Computed values

* Cu2FeSnS4 [Fmm2]: PET-OMat-S (machine-learned potential) volume 20.0 Å³/atom [expt.: Cu2FeSnS4 (P-42m): volume = 19.84 Å³/atom (diffraction)]
* 3C-SiC, biaxially strained by +0.5% in the (001) plane: Tersoff (force field) energy relative to the unstrained cell 0.765 meV/atom, mean in-plane stress, positive in tension 2.414 GPa
* GaInNSb [P3m1, no. 156], biaxially strained by +3% in the (0001) plane: MACE-MPA-0 (machine-learned potential) energy relative to the unstrained cell 10.95 meV/atom, mean in-plane stress, positive in tension 2.567 GPa
* Be2Ge [Fm-3m, no. 225], biaxially strained by +0.75% in the (110) plane: PBEsol density 3.925 g/cm³, mean distance to the nearest neighbour 2.314 Å, shortest distance from Be to its first shell of neighbours 2.314 Å, longest distance from Be to its first shell of neighbours 2.322 Å, strain normal to the (110) plane -0.397 %
* TaKO3 [Pm-3m, no. 221]: r²SCAN (remark: doubtful) hole mass (harmonic mean over directions) 1.473 m_e
* AlIn5P6 [P-4m2, no. 115], at a pressure of 1.5 GPa: HSE06@PBE theoretical smallest direct gap 1.808 eV
* HgF2 [Fm-3m, no. 225]: r²SCAN bulk modulus 105 GPa [expt.: bulk modulus = 94.4 GPa (powder, high-pressure X-ray diffraction)]
* Mn2PI [P3m1, no. 156]: revTPSS density of states within about 0.2 eV of the Fermi level 0.385 states/eV per atom, mean Fermi velocity 2.027 10⁵ m/s, largest spin moment on one atom 3.680 μB
* Mn2ScLuO6 [P-3m1, no. 164]: PBEsol formation energy -2.71 eV/atom
* IrMg3 [P63/mmc, no. 194]: PBE volume 17.6 Å³/atom [expt.: volume = 18.43 Å³/atom (diffraction)]
* W2SeTe3 [P-3m1, no. 164], at a pressure of 1 GPa: PBE+D3(BJ) change in volume -1.894 %
* CuLiO [Cmme, no. 67]: PBEsol volume 12.2 Å³/atom [expt.: CuLiO (I4/mmm): volume = 11.50 Å³/atom (diffraction)]
* maldonite (BiAu2), at a pressure of 1.5 GPa: rVV10 density of states within about 0.2 eV of the Fermi level 0.235 states/eV per atom
* Zn4Se2STe [Pm, no. 6]: rSCAN theoretical band gap 1.31 eV
* WNaO2 [R-3m, no. 166]: LDA volume 10.0 Å³/atom
* PdNi [Pm-3m, no. 221], at a pressure of 1.5 GPa: r²SCAN magnetic moment 0.56 μB/atom
* Cr2PrSb [I41/amd, no. 141]: PBE volume 22.7 Å³/atom
* Al2Ga2P3As [Amm2, no. 38]: PBEsol formation energy -0.45 eV/atom
* GaCu2ScO4 [P2/m, no. 10], with the lattice vectors of ScCu2InO4: PBE mean distance to the nearest neighbour 1.954 Å, mean distance from the Ga site to its 6 nearest neighbours 2.124 Å
* Al2Ga3AsSb4 [Cm, no. 8], biaxially strained by -2% in the (001) plane: MACE-MPA-0+D3(BJ) (machine-learned potential) energy relative to the unstrained cell 6.099 meV/atom, mean in-plane stress, positive in tension -1.803 GPa
* Ta2ZrC3 [P2/m, no. 10]: r²SCAN density of states within about 0.4 eV of the Fermi level 0.277 states/eV per atom, energy relative to the P21/m order 18.18 meV/atom
* ZnBaAsF [P4/nmm, no. 129], -2.4% uniaxial strain parallel to [100]: PBEsol theoretical smallest direct gap 0.209 eV
* Mn2Co3Ni3 [P-4m2], -1% uniaxial strain along [001]: PBE mean transverse strain 0.372 %
* WO3 [Pm-3m]: PBE volume 14.1 Å³/atom [expt.: WO3 (P21/c): volume = 13.24 Å³/atom (diffraction)]